Computed values

crystal, symmetry, system, theory, remark, result, measured
monoclinic GeSi2, Cm, "As dopant on a Ge site (As_Ge) (site 3 of 4), on 1 of 12 sublattice sites", PBE, -, lattice parameter along the a axis 10.90 Å; lattice parameter b 3.959 Å; cell parameter along the c axis 12.95 Å; mean distance between the dopant and its 4 nearest neighbours 2.484 Å; relative variation of the volume per atom 0.139 %, -
hexagonal boron nitride (BN), P-6m2, "ultrathin sheet, thickness of 2 layers", r2SCAN, doubtful, electron affinity (EA) 1.05 eV, "BN (cubic, F-43m): electron affinity -0.3 eV"
orthorhombic NaSn2, Fmmm, "(100) surface plane, 7.0 Å slab", PBEsol, -, average nearest-neighbor distance ⟨dNN⟩ 3.134 Å; distance between the top and bottom atomic planes of the slab 4.973 Å; shortest interatomic contact 2.991 Å, -
rock-salt hafnium nitride, -, "C dopant on a N site (C_N), on 1 of 16 sublattice sites", LDA, -, density of states within about 0.4 eV of the Fermi energy 0.291 states/eV per atom, -
mixed-valence perovskite CsAuCl3, -, "neutral Cl vacancy (V_Cl) (site 1 of 2), 30-atom supercell, referenced to the pure elements", PBE, doubtful: it includes the strain energy of another functional's geometry, defect formation enthalpy ΔHf 1.61 eV, -
CdZn3S2Se2, P3m1, "(11-20) surface, 4.0 Å film", PBE, -, valence band maximum below the vacuum level 6.01 eV, -
cubic NiCu2, Fm-3m, "(111) surface plane, 9.5 Å slab", PBEsol, doubtful: it includes the strain energy of another functional's geometry, surface energy σ 1.21 J/m2, -
monoclinic H4FeO2Cl2, C2/m, "(110) surface plane, 11.5 Å slab", PBE, -, distance between the top and bottom atomic planes of the slab 10.01 Å; shortest interatomic contact 0.976 Å, -
γ-gallium selenide, -, "ultrathin sheet, thickness of 4 layers", LDA, doubtful, valence band maximum below the vacuum level 5.45 eV, GaSe (P-6m2): ionisation energy 5.4 eV (ultraviolet photoemission in ultrahigh vacuum)
α-quartz germanium dioxide, P3121, -, PBE, -, cell volume per atom 14.3 Å^3/atom, "volume 13.54 Å³/atom (298 K, diffraction)"
CsLiMoO4, F-43m, "Co substituting for Li, 1 in 4", PBEsol, -, lattice parameter along the a axis 8.431 Å; mean distance between the dopant and its 4 nearest neighbours 1.882 Å; relative variation of the volume per atom 0.903 %, -
tetragonal Y2Bi3SbO8Br2, I4mm, -, MACE-MPA-0+D3(BJ) (machine-learned potential), -, cell volume per atom 16.9 Å^3/atom, -
zinc-blende aluminum phosphide, F-43m, "(110) surface plane, 9.7 Å slab", MACE-MPA-0+D3(BJ) (machine-learned potential), -, surface energy σ 1.13 J/m2, -
CsCl-type TiCo, -, -, r2SCAN, -, density of states within about 0.2 eV of the Fermi energy 0.603 states/eV per atom; ⟨vF⟩ 4.201 10⁵ m/s; spin polarisation near the Fermi level 64.73 %; maximum local spin moment 1.352 Bohr magnetons, -
PtS2, P-3m1, "sheet, 1 layer", rev-vdW-DF2, -, valence band maximum below the vacuum level 6.42 eV, -
tetragonal Li3Cl2I, I4/mmm, -, WC, -, cell volume per atom 20.1 Å^3/atom, -
delta-tungsten mononitride, P-6m2, "(11-20) surface plane, 8.5 Å slab", PBEsol, -, average nearest-neighbor distance ⟨dNN⟩ 2.119 Å; distance between the top and bottom atomic planes of the slab 6.972 Å; shortest interatomic contact 2.080 Å, -
monoclinic TiGeSi, C2/c, "(001) surface plane, 6.5 Å slab", vdW-DF2, doubtful: it includes the strain energy of another functional's geometry, surface energy σ 1.16 J/m2, -
Ru3Pt, Imm2, "(100) surface, 8.1 Å film", r2SCAN, doubtful: it includes the strain energy of another functional's geometry, surface energy σ 3.10 J/m2, -
hcp rhenium, P63/mmc, "(11-20) surface plane, 8.3 Å slab", r2SCAN+SOC, -, density of states within about 0.2 eV of the Fermi energy 0.736 states/eV per atom, -
rhombohedral GeSi13, R3m, "neutral Si vacancy (V_Si) (site 10 of 13), simulation box of 42 atoms", r2SCAN, doubtful, cell spin magnetic moment 0.123 Bohr magnetons; maximum local spin moment 0.019 Bohr magnetons, -
orthorhombic Ga2AlAs3, Imm2, "(100) surface plane, 6.1 Å slab", HSE06@PBE, -, electron affinity (EA) 4.57 eV, -
CdZn4O5, Cm, -, PBE, -, lattice parameter along the a axis 11.10 Å; lattice parameter b 3.329 Å; cell parameter along the c axis 8.209 Å, -
orthorhombic YAlSi, Cmcm, "(100) surface plane, 8.0 Å slab", PBE, -, work function φ 3.52 eV, -